Computed values

When TiSi2 (Cmcm) is measured, the density is 3.85 g/cm³ (C49, X-ray). When TiSi2 (Cmcm) is measured, a = 3.55, b = 13.49, c = 3.55 Å (film, X-ray diffraction, on the paper's own axes). According to DFT-PBEsol, C49 TiSi2 (space group Cmcm) has a ρ of 4.139 g/cm3, an average distance from each atom to its closest neighbor of 2.486 angstrom, an a-axis lattice constant of 3.518 angstrom, a b of 13.35 angstrom, a c-axis length of 3.556 angstrom and a minimum nearest-neighbour distance for Ti of 2.564 angstrom.
According to DFT-PBEsol, VAs2 (space group P6_222, hexagonal) has a ρ of 7.369 g/cm3, an average distance from each atom to its closest neighbor of 2.709 angstrom, an a-axis lattice constant of 4.724 angstrom, a c-axis length of 7.022 angstrom and an average distance from the As site to its 10 nearest neighbors of 2.720 angstrom.
At the rev-vdW-DF2 level, Cd2Ga2O5 (space group P-3m1) shows a ρ of 6.905 g/cm3, an average distance from each atom to its closest neighbor of 2.133 angstrom, an a-axis lattice constant of 3.119 angstrom, a c-axis length of 12.68 angstrom and an average distance from the Cd site to its 6 nearest neighbors of 2.332 angstrom.
Experimentally, LiIrAl2 (Fm-3m) has a = 6.006 Å (diffraction). At the DFT-PBE level, LiIrAl2 (space group Fm-3m) shows a ρ of 7.594 g/cm3, an average distance from each atom to its closest neighbor of 2.619 angstrom, an a-axis lattice constant of 6.049 angstrom and an average distance from the Al site to its 8 nearest neighbors of 2.619 angstrom.
As measured, TiRh (phase not stated) has a density of 8.31 g/cm³. At the DFT-PBEsol level, TiRh (space group P4/nmm) shows a ρ of 8.357 g/cm3, an average distance from each atom to its closest neighbor of 2.504 angstrom, an a-axis lattice constant of 3.214 angstrom, a c-axis length of 5.802 angstrom and an average distance from the Rh site to its 9 nearest neighbors of 2.733 angstrom.
At the DFT-PBEsol level, SrNiPt (space group Imma, orthorhombic) shows a ρ of 10.60 g/cm3, an average distance from each atom to its closest neighbor of 2.786 angstrom, an a-axis lattice constant of 5.269 angstrom, a b of 5.469 angstrom, a c-axis length of 7.427 angstrom and an average distance from the Ni site to its 6 nearest neighbors of 2.648 angstrom.
Measurements on SrCl2 (Fm-3m) find a density of 3.05 g/cm³ (cubic) and a = 7 Å (cubic). At the DFT-PBEsol level, cubic SrCl2 shows a ρ of 3.193 g/cm3, an average distance from each atom to its closest neighbor of 2.991 angstrom, an a-axis lattice constant of 6.909 angstrom and an average distance from the Cl site to its 4 nearest neighbors of 2.991 angstrom.
According to DFT-PBE, Sn5SeTe4 (space group C2/m, monoclinic) has a ρ of 6.173 g/cm3, an average distance from each atom to its closest neighbor of 3.126 angstrom, an a-axis lattice constant of 14.86 angstrom, a b of 4.483 angstrom, a c-axis length of 10.97 angstrom and a β angle of the conventional unit cell of 119.5 deg.